[PBEsol] TiSiO4 in P2_1/c, no. 14: m_e* = 1.50 mₑ
[r2SCAN] B2 ScAl in Pm-3m, no. 221, (001) in-plane biaxial strain of -1.2%: N(E) within ~0.2 eV of E_F = 0.379 states/eV per atom, mean magnitude of the group velocity on the Fermi surface = 4.954 10⁵ m/s, total energy per atom referenced to zero strain = 1.158 meV atom⁻¹, ⟨σ_∥⟩ (tension positive) = -0.776 GPa
[r2SCAN] VSi4C5 in Imm2, no. 44: net magnetic moment μ = 0.1 Bohr magnetons per atom
[r2SCAN] alpha-AgGaO2: lowest optical-branch frequency at the BZ center (negative for an imaginary mode) = 85.52 cm^-1
[LAK] SrPb in Cmcm, no. 63, ε_[100] = +2%, uniaxial: N(E) within ~0.2 eV of E_F = 0.385 states/eV per atom, mean magnitude of the group velocity on the Fermi surface = 4.491 10⁵ m/s
[LDA] TaNbV2O10 in Pm, no. 6: E_form = -2.9 eV/atom
[PBEsol] SbNbO4 in Pnna: volume = 14 Å^3/atom; vs lab value: SbNbO4 (Pna21): volume = 13.47 Å³/atom (diffraction)
[LDA] CoAg3Cu2Sn6 in P-3m1, +2% uniaxial strain along [11-20]: N(E) within ~0.4 eV of E_F = 0.467 states/eV per atom
[PET-OMAD-S+D3(BJ) (machine-learned potential)] HfPtS2Se2 in Pm, no. 6, sheared by +6.75% between the [010] and [100] axes (remark: without LO-TO splitting): ω_max(Γ) = 337 cm^-1
[PBE] KYMo2O6 in P-6m2, no. 187: maximum local spin moment = 0.786 μB
[rev-vdW-DF2] ReMoS3Se in P3m1, no. 156: ρ_calc = 6.833 g cm⁻³, mean nearest-neighbour distance = 2.428 Å, unit cell dimension a = 3.237 Å, lattice constant c = 12.25 Å, mean distance d_avg of the 6 nearest atoms from the Re site = 2.399 Å
[rigid-ion Morse (force field)] Mg2SnSiO6 in R3, no. 146, (10-10) in-plane biaxial strain of +1.5%: volume = 11 Å^3/atom